First-principles data

According to r2SCAN+rVV10, PbPtF4 (I4/mcm) has a volume of 15.7 A^3/atom. According to DFT (r2SCAN), MgCu2-type HfMo2 has a volume of 17.9 A^3/atom. Experimentally, HfMo2 (Fd-3m) has a volume of 17.93 Å³/atom (diffraction). According to DFT (r2SCAN), the Ca-Au-Zn compound CaAuZn (Pnma) has a volume of 21.1 A^3/atom. According to DFT (r2SCAN), barium copper germanide (BaCuGe) (P63/mmc) has a volume of 26.0 A^3/atom. At the DFT (r2SCAN) level, Ni6Be5Si4 (P31m) shows a volume of 10.7 A^3/atom. According to r2SCAN+rVV10, Li2FeGaTe4 (P-4m2) has a volume of 27.0 A^3/atom. According to r2SCAN+rVV10, Li11Ge2Si2 (C2/m) has a volume of 14.8 A^3/atom. At the DFT (r2SCAN) level, kesterite-type copper zinc tin sulphide shows a volume of 19.8 A^3/atom. As measured, it has a volume of 20.02 Å³/atom (293 K, diffraction). According to r2SCAN+rVV10, potassium gallium telluride (KGaTe2) (I-42d) has a volume of 35.1 A^3/atom. According to r2SCAN+rVV10, rubidium niobium telluride (Rb3NbTe4) (Pnma) has a volume of 41.6 A^3/atom. At the DFT (r2SCAN) level, Al7Mg5N18ScSi5 (P1) shows a volume of 10.7 A^3/atom. At the r2SCAN+rVV10 level, platinum boride (Pt2B) (P63/mmc) shows a volume of 12.6 A^3/atom. At the DFT (r2SCAN) level, the Mg-Ni-In compound MgNiIn2 (Cmcm) shows a volume of 19.1 A^3/atom. At the DFT (r2SCAN) level, barium zinc sulfide (Ba2ZnS3) (Pnma) shows a volume of 26.9 A^3/atom. Experiment gives Ba2ZnS3 (Pnma) a volume of 26.74 Å³/atom (diffraction). At the DFT (r2SCAN) level, 2H-LiNbSe2 (P63/mmc) shows a volume of 18.2 A^3/atom. According to r2SCAN+rVV10, CsLiN6 (Cmcm) has a volume of 18.6 A^3/atom. At the r2SCAN+rVV10 level, CSb2Ti2 (R-3m) shows a volume of 18.4 A^3/atom. According to DFT (r2SCAN), B3Ca4NaO9 (Pm) has a volume of 11.4 A^3/atom. As measured, B3Ca4NaO9 (Ama2) has a volume of 11.50 Å³/atom (295 K, diffraction). At the DFT (r2SCAN) level, PdS2Se2Zr2 (Pm) shows a volume of 22.1 A^3/atom. At the r2SCAN+rVV10 level, the Lu-Ir-In compound LuIrIn (P-62m) shows a volume of 20.1 A^3/atom. According to hybrid DFT (HSE06), Ga2N4SiZn (I-42m) has a volume of 10.8 A^3/atom. At the DFT (r2SCAN) level, Ti4AlGeN2 (P-6m2) shows a volume of 12.9 A^3/atom. According to DFT (r2SCAN), sodium lithium cadmium oxide (NaLiCdO2) (I212121) has a volume of 13.1 A^3/atom. According to DFT (r2SCAN), the Ba-Ir-In-Ga compound BaIr2In6Ga3 (P6/mmm) has a volume of 22.4 A^3/atom.